Calculated properties

Q: What does DFT (PBEsol) give for a sheet of AlGa2Sb3Te9?
A: The a-axis lattice constant is 7.093 Å, the mean nearest-neighbour (NN) spacing is 2.845 Å and the thickness excluding van der Waals radii is 6.982 Å.

Measurements on Mg2SiO4 (Pnma) find a = 10.201, b = 5.984, c = 4.755 Å (diffraction, on the paper's own axes). Measurements on unstrained Mg2SiO4 (Pnma) find a density of 3.2 g/cm³ (theoretical density).
Task: estimate the DFT (r2SCAN) result for forsterite (Mg2SiO4) (Pnma) (-0.75% strain applied along the [100] axis).
Answer: a-axis lattice constant 10.09 Å, b lattice parameter 5.973 Å, lattice parameter c 4.753 Å, ρ 3.263 g/cm3, mean nearest-neighbour (NN) spacing 1.753 Å and minimum first-shell distance around Mg 2.031 Å

Task: estimate the DFT (PBE) result for VFeSi (Pnma).
Answer: a-axis lattice constant 5.858 Å, b lattice parameter 3.666 Å and lattice parameter c 6.798 Å

Q: What does PBE+U give for NiFeGaO4 (Imma)?
A: The a-axis lattice constant is 5.933 Å, the b lattice parameter is 5.974 Å and the lattice parameter c is 8.410 Å.

Task: estimate the DFT (PBEsol) result for Ba3HfTi2O9 (Cmm2).
Answer: a-axis lattice constant 5.687 Å, b lattice parameter 17.06 Å, lattice parameter c 4.131 Å, ρ 6.877 g/cm3 and mean nearest-neighbour (NN) spacing 2.112 Å

Q: What does DFT (PBEsol) give for a sheet of ZrSnSe2Te2 (+2.4% uniaxial strain along a shortest lattice vector)?
A: The a-axis lattice constant is 3.895 Å, the b lattice parameter is 6.897 Å, the mean nearest-neighbour (NN) spacing is 2.783 Å, the thickness excluding van der Waals radii is 3.649 Å, the minimum first-shell distance around Sn is 2.800 Å and the distance from tin to the furthest atom in its first coordination sphere is 2.913 Å.

Q: What does DFT (PBEsol) give for Na3BiO4 (Cmmm) (-1.6% (001) biaxial strain)?
A: The a-axis lattice constant is 6.605 Å, the b lattice parameter is 9.256 Å, the lattice parameter c is 3.332 Å, the ρ is 5.575 g/cm3, the mean nearest-neighbour (NN) spacing is 2.207 Å and the minimum first-shell distance around Na is 2.320 Å.

Experiment gives MnWO4 (P2/c) a = 4.83, b = 5.76, c = 4.998 Å (300 K, neutron powder diffraction, on the paper's own axes). Experiment gives unstrained MnWO4 (monoclinic, P2/c) a density of 7.135 g/cm³.
Task: estimate the DFT (PBEsol) result for huebnerite MnWO4 (+4.5% (100) biaxial strain).
Answer: a-axis lattice constant 4.543 Å, b lattice parameter 5.979 Å, lattice parameter c 5.200 Å, ρ 7.121 g/cm3, mean nearest-neighbour (NN) spacing 1.901 Å and minimum first-shell distance around W 1.808 Å

Task: estimate the DFT (PBE) result for ordered Ge0.9Si0.1 (R3m) (+3% (10-10) biaxial strain).
Answer: a-axis lattice constant 4.039 Å, lattice parameter c 51.01 Å, ρ 4.616 g/cm3, mean nearest-neighbour (NN) spacing 2.490 Å, minimum first-shell distance around Ge 2.468 Å and distance from germanium to the furthest atom in its first coordination sphere 2.557 Å

Task: estimate the DFT (PBEsol) result for CoZrN2Cl (F222) (+1.2% (001) biaxial strain).
Answer: a-axis lattice constant 5.100 Å, b lattice parameter 5.309 Å, lattice parameter c 10.94 Å, ρ 4.789 g/cm3, mean nearest-neighbour (NN) spacing 1.991 Å and minimum first-shell distance around Co 1.776 Å

Experiment gives Sn2Cu5Te7 (C2) a = 13.544, b = 6.044, c = 9.577 Å (powder X-ray diffraction, on the paper's own axes).
Task: estimate the DFT (PBEsol) result for Sn2Cu5Te7 (C2).
Answer: a-axis lattice constant 13.47 Å, b lattice parameter 6.019 Å, lattice parameter c 9.521 Å, ρ 6.291 g/cm3, mean nearest-neighbour (NN) spacing 2.571 Å and β (conventional cell) 98.07 deg

Task: estimate the DFT (PBEsol) result for ordered W0.75Mo0.25O3 (P4mm) (+1.5% (001) biaxial strain).
Answer: a-axis lattice constant 5.400 Å, lattice parameter c 7.785 Å, ρ 6.139 g/cm3, mean nearest-neighbour (NN) spacing 1.843 Å, minimum first-shell distance around Mo 1.744 Å and distance from molybdenum to the furthest atom in its first coordination sphere 1.916 Å

Task: estimate the DFT (PBE) result for BeZnO2 (P3m1) (-0.75% biaxial strain in the (0001) plane).
Answer: a-axis lattice constant 2.949 Å, lattice parameter c 5.032 Å, ρ 4.661 g/cm3, mean nearest-neighbour (NN) spacing 1.729 Å, minimum first-shell distance around Be 1.594 Å and distance from beryllium to the furthest atom in its first coordination sphere 1.784 Å

Task: estimate the PBE+U result for KPtCoF5 (Imma).
Answer: a-axis lattice constant 6.289 Å, b lattice parameter 7.465 Å and lattice parameter c 10.76 Å

Task: estimate the DFT (PBE) result for Ge3Si (P63mc).
Answer: a-axis lattice constant 4.006 Å, lattice parameter c 13.13 Å, ρ 4.477 g/cm3 and mean nearest-neighbour (NN) spacing 2.436 Å

Q: What does DFT (r2SCAN) give for K2TaSbO6 (P4/mmm) (+2% strain applied along the [110] axis)?
A: The a-axis lattice constant is 4.011 Å, the lattice parameter c is 7.918 Å, the ρ is 6.219 g/cm3, the mean nearest-neighbour (NN) spacing is 2.152 Å, the minimum first-shell distance around O is 1.974 Å and the distance from oxygen to the furthest atom in its first coordination sphere is 2.006 Å.

When LiSb3O8 (P21/c) is measured, a = 5.602 Å (powder, X-ray diffraction, on the paper's own axes).
Q: What does DFT (PBEsol) give for LiSb3O8 (P2_1/c) (under an applied pressure of 6 GPa)?
A: The a-axis lattice constant is 5.583 Å, the b lattice parameter is 4.649 Å, the lattice parameter c is 10.25 Å, the ρ is 6.288 g/cm3, the mean nearest-neighbour (NN) spacing is 1.968 Å and the minimum first-shell distance around Li is 1.972 Å.

When unstrained HfN (Fm-3m) is measured, the density is 14 g/cm³.
Q: What does DFT (PBEsol) give for HfN (P6_3/mmc) (+2.4% strain applied along the [0001] axis)?
A: The a-axis lattice constant is 3.105 Å, the lattice parameter c is 5.508 Å, the ρ is 13.90 g/cm3, the mean nearest-neighbour (NN) spacing is 2.261 Å, the minimum first-shell distance around Hf is 2.261 Å and the distance from hafnium to the furthest atom in its first coordination sphere is 2.261 Å.

Task: estimate the DFT (PBEsol) result for Sc2GaAl3N6 (Cm) (-1% strain applied along the [001] axis).
Answer: a-axis lattice constant 11.69 Å, b lattice parameter 3.264 Å, lattice parameter c 7.570 Å, ρ 3.825 g/cm3, mean nearest-neighbour (NN) spacing 1.920 Å and minimum first-shell distance around Al 1.841 Å

Q: What does DFT (PBE) give for Li5CdAg6Sn4 (Fmm2)?
A: The a-axis lattice constant is 9.501 Å, the b lattice parameter is 12.14 Å, the lattice parameter c is 10.49 Å, the ρ is 6.968 g/cm3, the mean nearest-neighbour (NN) spacing is 2.909 Å and the minimum first-shell distance around Ag is 2.882 Å.

Q: What does DFT (PBE) give for HfZrTi2O8 (Pm) (+1.6% (001) biaxial strain)?
A: The a-axis lattice constant is 6.365 Å, the b lattice parameter is 3.987 Å, the lattice parameter c is 9.107 Å, the ρ is 3.545 g/cm3, the mean nearest-neighbour (NN) spacing is 1.903 Å and the minimum first-shell distance around Hf is 1.966 Å.

Q: What does DFT (PBEsol) give for CoAg (P3m1) (-1.5% (0001) biaxial strain)?
A: The a-axis lattice constant is 2.641 Å, the lattice parameter c is 8.897 Å, the ρ is 10.31 g/cm3, the mean nearest-neighbour (NN) spacing is 2.505 Å, the minimum first-shell distance around Ag is 2.641 Å and the distance from silver to the furthest atom in its first coordination sphere is 2.945 Å.

Q: What does DFT (PBEsol) give for a 2D form of NbWS4 (uniaxial ΔL/L0 = -1% along the in-plane direction orthogonal to a shortest lattice vector)?
A: The a-axis lattice constant is 3.241 Å, the b lattice parameter is 5.555 Å, the mean nearest-neighbour (NN) spacing is 2.408 Å, the thickness excluding van der Waals radii is 3.140 Å, the minimum first-shell distance around Nb is 2.437 Å and the distance from niobium to the furthest atom in its first coordination sphere is 2.452 Å.

Task: estimate the PBE+U result for Sr3FeGe2O8 (C2/c).
Answer: a-axis lattice constant 9.784 Å, b lattice parameter 5.703 Å, lattice parameter c 14.29 Å and β (conventional cell) 90.00 deg

Experiment gives KMo3S3 (P63/m) a = 8.76, c = 4.42 Å.
Q: What does DFT-LDA give for KMo3S3 (P63/m)?
A: The a-axis lattice constant is 8.506 Å, the lattice parameter c is 4.367 Å, the ρ is 5.135 g/cm3 and the mean nearest-neighbour (NN) spacing is 2.563 Å.

Q: What does DFT (PBE) give for AuInSeTe (R3m) (+2.4% strain applied along the [0001] axis)?
A: The a-axis lattice constant is 4.531 Å, the lattice parameter c is 22.21 Å, the ρ is 6.537 g/cm3, the mean nearest-neighbour (NN) spacing is 2.711 Å, the minimum first-shell distance around Au is 2.638 Å and the distance from gold to the furthest atom in its first coordination sphere is 2.638 Å.

Q: What does PBE+D3(BJ) give for AlB3N4 (P-6m2) (at 6 GPa)?
A: The a-axis lattice constant is 2.689 Å, the lattice parameter c is 11.60 Å, the ρ is 2.639 g/cm3, the mean nearest-neighbour (NN) spacing is 1.553 Å, the minimum first-shell distance around N is 1.553 Å and the distance from nitrogen to the furthest atom in its first coordination sphere is 1.553 Å.

Task: estimate the r²SCAN+D3(BJ) result for Sn2ZnO3 (Cmm2) (under an applied pressure of 9 GPa).
Answer: a-axis lattice constant 5.230 Å, b lattice parameter 15.71 Å, lattice parameter c 4.136 Å, ρ 6.858 g/cm3, mean nearest-neighbour (NN) spacing 2.046 Å and minimum first-shell distance around Sn 2.149 Å

In experiments on TiP (P63/mmc), a = 3.487, c = 11.65 Å (TiP type) and the density is 4.08 g/cm³ (crystal or theoretical maximum density).
Q: What does DFT (PBEsol) give for TiP (P6_3/mmc)?
A: The a-axis lattice constant is 3.454 Å, the lattice parameter c is 11.61 Å, the ρ is 4.366 g/cm3 and the mean nearest-neighbour (NN) spacing is 2.438 Å.

In experiments on SiSe2 (Ibam), a = 5.76, b = 6.03, c = 9.76 Å (diffraction, on the paper's own axes). In experiments on unstrained SiSe2 (Ibam), the density is 3.65 g/cm³.
Q: What does r²SCAN+D3(BJ) give for orthorhombic SiSe2 (Ibam) (+0.5% biaxial strain in the (100) plane)?
A: The a-axis lattice constant is 5.926 Å, the b lattice parameter is 9.720 Å, the lattice parameter c is 5.868 Å, the ρ is 3.656 g/cm3, the mean nearest-neighbour (NN) spacing is 2.282 Å and the minimum first-shell distance around Si is 2.282 Å.

Task: estimate the DFT-LDA result for Mg2CdHg2Te5 (I-4m2).
Answer: a-axis lattice constant 4.562 Å, lattice parameter c 31.78 Å, ρ 6.027 g/cm3, mean nearest-neighbour (NN) spacing 2.774 Å, minimum first-shell distance around Hg 2.794 Å and distance from mercury to the furthest atom in its first coordination sphere 2.797 Å

Experimentally, unstrained NbN (P-6m2) has a = 2.94, c = 2.79 Å (diffraction). Experimentally, unstrained NbN (fcc, Fm-3m) has a density of 8.4 g/cm³ (298 K).
Q: What does DFT (PBEsol) give for WC-type NbN (P-6m2) (+1.5% biaxial strain in the (0001) plane)?
A: The a-axis lattice constant is 2.978 Å, the lattice parameter c is 2.841 Å, the ρ is 8.137 g/cm3, the mean nearest-neighbour (NN) spacing is 2.230 Å, the minimum first-shell distance around Nb is 2.230 Å and the distance from niobium to the furthest atom in its first coordination sphere is 2.230 Å.